DFT results

optB86b-vdW run on Pt2NbCd (P4/mmm) finished: volume per atom = 16.7 Å3/atom
PET-OMAD-S (machine-learned potential) run on CsI (Fm-3m) finished: volume per atom = 55.6 Å3/atom; vs experiment: CsI (Pm-3m): volume 47.62 Å³/atom (diffraction)
LDA run on BeO (F-43m) finished: volume per atom = 6.6 Å3/atom; vs experiment: BeO (P63mc): volume 6.90 Å³/atom (diffraction)
rigid-ion Morse (force field) run on ZnMgO2 (R3m), at 4 gigapascals finished: volume per atom = 11.6 Å3/atom
PBEsol run on CoB2 (P63/mmc) finished: volume per atom = 7.6 Å3/atom
PBEsol run on V (Im-3m), body-centred cubic before optimization finished: volume per atom = 13.0 Å3/atom; vs experiment: volume 13.73 Å³/atom (diffraction)
PBEsol+D3(BJ) run on chalcopyrite GaCuTe2, uniaxially strained by -3% along [110] finished: volume per atom = 25.5 Å3/atom
OFR2 run on SnInSb (P3m1), uniaxially strained by +0.75% along [0001] finished: volume per atom = 28.5 Å3/atom
r2SCAN run on Li4HgP2 (R-3m) finished: volume per atom = 18.9 Å3/atom
r2SCAN run on SnSi5 (Cmc21) finished: volume per atom = 23.7 Å3/atom
r2SCAN run on AlIn4PSb4 (R3m) finished: volume per atom = 32.1 Å3/atom
PET-OMat-S (machine-learned potential) run on CeSH (P63/mmc) finished: volume per atom = 16.8 Å3/atom